Simulation summary

We ran HSE06 hybrid DFT on Rb2I3BrF2 (Amm2) (ordered Amm2 structure with 0% unlike-atom pairs) and found that its volumetric mass density is 3.931 g/cm³, its mean nearest-neighbour distance is 2.629 Å, its lattice constant a is 8.463 Å, its cell length b is 8.466 Å and its c is 15.79 Å.
When ZrPt4Au4 (I4/mmm) is calculated with PET-OMat-S (machine-learned potential), the mean atomic volume is 17.0 Å^3/atom.
We ran TPSS on SnPb3 (Pmmn) and found that its theoretical band gap is 0.00 eV.
When IrRe3 (Pm-3m) is calculated with SOGGA, the compression modulus is 417 GPa.
When pyrite-type GeO2 is calculated with AM05, the compression modulus is 256 GPa. When GeO2 (rutile, P42/mnm) is measured, the bulk modulus is 258.85 GPa (293 K, adiabatic, Hill average of single-crystal constants, ultrasonic pulse).
We ran r2SCAN meta-GGA on Mn2Ti3GaS8 (R-3m) (remark: not the ground state) and found that its electronic density of states near the Fermi level (within about 0.4 eV) is 0.497 states/eV per atom, its spin polarization near E_F is 53.43 % and its largest single-site spin moment (m_max) is 4.277 μB.
When LiCu4S4 (P-3m1) is calculated with PET-OMat-S (machine-learned potential), the modulus of rigidity (Hill average) is 15.98 GPa, the Young's modulus (Voigt–Reuss–Hill average) is 43.50 GPa, the elastic constant C11 is 123.9 GPa, the elastic constant C12 is 70.15 GPa, the elastic constant C13 is 10.92 GPa and the elastic constant C33 is 75.52 GPa.
When BaBi2Se6 (P-31m) is calculated with LDA (VWN) (remark: doubtful), the electronic density of states near the Fermi level (within about 0.2 eV) is 0.367 states/eV per atom.
We ran WC on Pd5Ag4 (I4/m) and found that its electronic density of states near the Fermi level (within about 0.2 eV) is 0.632 states/eV per atom.
We ran SevenNet-0 (machine-learned potential) on Sc6FeSe2 (P-62m) and found that its mean atomic volume is 19.7 Å^3/atom.
When Rb2Ag2HfSe4 (C222) is calculated with PBE0, the strong-absorption onset (α = 10 μm⁻¹) is 4.282 eV, the power reflection coefficient at 589 nm is 14.33 %, the index of refraction at 589 nm is 2.218, the extinction coefficient k at 589 nm is 0.000, the index of refraction at 193 nm is 2.042 and the extinction coefficient k at 193 nm is 1.149.
We ran r2SCAN meta-GGA on Ru5Si3 (Cmmm) and found that its E_form is -0.34 eV/atom.
We ran r2SCAN meta-GGA on MgSnHfO4 (Imma) and found that its CBM effective mass is 0.60 mₑ.
When PtZn8 (I4/mmm) (lattice parameters set to PtAu8 values) is calculated with optPBE-vdW, the electronic density of states near the Fermi level (within about 0.2 eV) is 0.362 states/eV per atom.
When Sr2RhCdN (P4/mmm) is calculated with PBEsol+SOC, the electronic density of states near the Fermi level (within about 0.2 eV) is 0.394 states/eV per atom.
When SrCaNb2O6 (Pmn2_1) (uniaxial [010] strain of +2.25%) is calculated with PBEsol+DMFT, the maximum long-time d-shell magnetic moment in the paramagnetic phase is 0.235 μB, the largest unscreened (instantaneous) d-shell local moment is 1.498 μB and the quasiparticle mass enhancement is 1.284.
When H4Hg2N2BrCl (Pmm2) (biaxially strained by -1.2% in the (001) plane) is calculated with r2SCAN meta-GGA, the CBM effective mass is 0.50 mₑ.
When Y2Ga4ScAlN8 (Amm2) (-3% uniaxial strain along [001], other dimensions held) is calculated with DFT (PBEsol), the 50th-percentile optical transition energy is 5.923 eV, the strain energy per atom is 5.740 meV/atom and the uniaxial stress σ (positive in tension) is -4.436 GPa.
When Fe5Pb (P4/mmm) is calculated with r²SCAN+rVV10, the net magnetic moment μ is 2.30 μ_B/atom.
When AuGaSeTe (P-6m2) (lattice parameters set to InGaSeTe values) is calculated with DFT-LDA, the electronic density of states near the Fermi level (within about 0.2 eV) is 0.347 states/eV per atom.
When Sb3AlN2As2 (P3m1) is calculated with DFT (PBEsol), the E_form is 0.05 eV/atom.
We ran DFT (PBEsol) on Cs2Te3 (Cmc21) and found that its mean atomic volume is 42.6 Å^3/atom.
We ran HSE06 hybrid DFT on cubic perovskite SrFeO3 (Pm-3m) (parallel spins) and found that its net magnetic moment μ is 0.80 μ_B/atom. When SrFeO3 (Pm-3m) is measured, the saturation moment per atom is 0.7 μB (in a saturating field, 4 K, pulsed-field magnetization along [111]).
We ran DFT (PBEsol) on RbTe (Pbam) (uniaxial [100] strain of +2.4%) (remark: doubtful) and found that its CBM effective mass is 0.91 mₑ.